formula & symmetry & system & lab value & method & atomic volume [A^3/atom] \\
\hline
L12 ScAl3 & Pm-3m & - & - & DFT (LDA) & 16.4 \\
hexagonal close-packed Ti & - & biaxially strained by +1.5% in the (0001) plane & unstrained Ti (P63/mmc): volume = 17.64 Å³/atom (diffraction) & PW91 & 17.5 \\
WMo2 & P-3m1 & - & - & EAM (force field) & 15.8 \\
BaMg2Sb2 & P-3m1, #164 & - & volume = 31.92 Å³/atom (diffraction) & PET-OMAD-S (machine-learned potential) & 31.6 \\
NaN3 & R-3m & - & - & PET-OMat-S (machine-learned potential) & 15.2 \\
CsO3Br & R3m & - & - & DFT (PBEsol) & 19.6 \\
rutile GeO2 & P4_2/mnm, #136 & Pnnm starting model & volume = 9.20 Å³/atom (diffraction) & DFT (PBEsol) & 9.4 \\
hexagonal TeZn & P6_3mc, #186 & P = 4.5 GPa & TeZn (P63mc) at ambient pressure: volume = 27.59 Å³/atom (diffraction) & PET-OMAD-S (machine-learned potential) & 25.9 \\
HfN2Ta & P-6m2, #187 & - & - & PET-OMAD-S (machine-learned potential) & 10.9 \\
BeS2Zn & P3m1, #156 & uniaxial strain ∥ [0001]: +3% & - & WC & 17.0 \\
CuAl2 & P4/mmm & - & CuAl2 (I4/mcm): volume = 14.96 Å³/atom (diffraction) & DFT (PBE) & 16.6 \\
CuIrTiW & P4mm, #99 & - & - & DFT (PBEsol) & 14.3 \\
CNb2S MAX phase & P6_3/mmc, #194 & - & - & PET-OMat-S (machine-learned potential) & 14.0 \\
MgO & - & - & volume = 9.34 Å³/atom (diffraction) & DFT (LDA) & 9.0 \\
zinc-blende SZn & - & - & volume = 20.51 Å³/atom (diffraction) & DFT (PBEsol) & 19.2 \\
ceria (CeO2) & Fm-3m & - & volume = 13.19 Å³/atom (295 K, diffraction) & rev-vdW-DF2 & 13.6 \\